Ca2CdIBr5 [Cm] / HSE06+D3(BJ) / average volume per atom 31.2 Å^3/atom
Ti2PdN [R3m] / PET-OMAD-S (machine-learned potential) / average volume per atom 12.3 Å^3/atom
cubic ReO3, uniaxially strained by +1.5% along [111] / GGA-PBEsol / average volume per atom 13.2 Å^3/atom [expt.: unstrained ReO3 (Pm-3m): volume = 13.02 Å³/atom (diffraction)]
InAlSe3 [C2/m] / vdW-DF-cx / average volume per atom 26.7 Å^3/atom